According to SevenNet-0 (machine-learned potential), Ag₂CdSiSe₂Te₂ in Fmm2 has a cell volume per atom of 29.4 Å³ per atom.
According to r²SCAN, RhPd in P-3m1 has a cell volume per atom of 14.4 Å³ per atom.
At the PBEsol level, Mo₁₀CuRhAl₄ in I-42m shows a cell volume per atom of 14.7 Å³ per atom.
At the MACE-MPA-0 (machine-learned potential) level, Sc₈FeCu₂ in C2/m shows a cell volume per atom of 20.1 Å³ per atom.
According to r²SCAN, HfMn₂Al₄ in I4/mmm (remark: doubtful) has a cell volume per atom of 15.3 Å³ per atom.
At the PBEsol level, Nb₄CrSi₃ in I4/mcm shows a cell volume per atom of 14.8 Å³ per atom.
At the PBEsol level, Mg₃Y₃Hg₃TlIn₂ in Imm2 shows a cell volume per atom of 23.0 Å³ per atom.
At the PBEsol level, BaAgCuS₂ in Cmme shows a cell volume per atom of 20.9 Å³ per atom.
According to PET-OMat-S (machine-learned potential), CaCoNiSi₂ in I-4m2 has a cell volume per atom of 15.1 Å³ per atom.
At the SevenNet-0 (machine-learned potential) level, AgCd2GaO4 in Aem2 shows a cell volume per atom of 15.6 Å³ per atom.
At the MACE-MPA-0 (machine-learned potential) level, Mg2CoIrSn2 in P-4m2 shows a cell volume per atom of 19.1 Å³ per atom.
According to PET-OMat-S (machine-learned potential), Fe₄NiIn₂ in C2/m has a cell volume per atom of 14.1 Å³ per atom.
At the r2SCAN+D3(BJ)-ATM level, Si₄C in I4₁/amd shows a cell volume per atom of 15.6 Å³ per atom.
According to PBEsol, Pd₃Zn₂Al₂ in R-3m has a cell volume per atom of 15.0 Å³ per atom.
According to WC, NbC in P-6m2 has a cell volume per atom of 11.4 Å³ per atom. In experiments on NbC (Fm-3m), the volume is 11.16 Å³/atom (diffraction).
According to r²SCAN, Ba₃Ag₂Au₂In₂ in Cm has a cell volume per atom of 29.9 Å³ per atom.
According to PBEsol, Rb₂NbO₃F in I4mm has a cell volume per atom of 16.4 Å³ per atom.
At the r²SCAN level, ZrTaW₂C₄ in P2₁/m shows a cell volume per atom of 11.2 Å³ per atom.
According to PBEsol, TaMo₈ in I4/mmm has a cell volume per atom of 15.5 Å³ per atom.
At the MACE-MPA-0 (machine-learned potential) level, La₃ScAl₄O₁₂ in Im-3m shows a cell volume per atom of 10.7 Å³ per atom.
At the PBEsol level, Ag2CdAlTe4 in C2 shows a cell volume per atom of 30.9 Å³ per atom.
According to r2SCAN+rVV10, ZrNiGe in Pnma has a cell volume per atom of 15.4 Å³ per atom.
At the r²SCAN level, TiRh₃In₂ in P4/mmm shows a cell volume per atom of 16.0 Å³ per atom.
According to r²SCAN, GaAlSb₂ in Pca2₁ has a cell volume per atom of 26.8 Å³ per atom.